DFT results

BaBrI₂K (No. 123) / AM05 / C33 38.66 GPa / C44 1.28 GPa / Poisson's ratio ν_H in the Hill approximation 0.346
wurtzite BeSe (No. 186) / GFN1-xTB (tight binding) / K_0 89 GPa [measured: BeSe (F-43m): bulk modulus = 92.2 GPa]
WO3 (Cmcm) / SevenNet-0+D3(BJ) (machine-learned potential) / cell volume per atom 16 Å³/atom [measured: WO3 (P21/c): volume = 13.22 Å³/atom (diffraction)]
Co₂Fe₃Mn (No. 164) / DFT (PBEsol) / calculated bandgap energy 0.0 eV
chalcopyrite MgN₂Si (No. 122) / PET-MAD-S 1.6 (machine-learned potential) / cell volume per atom 11 Å³/atom
CdSnSb2 (I-42d) / DFT (PBE) / cell volume per atom 37 Å³/atom
GeHfO₈Si₂ (No. 119) / DFT-LDA / average electron effective mass 0.36 m₀
SrPbZr2O6 (Pmm2), -2.4% uniaxial strain along [010] / DFT (PBEsol) / calculated bandgap energy 3.4 eV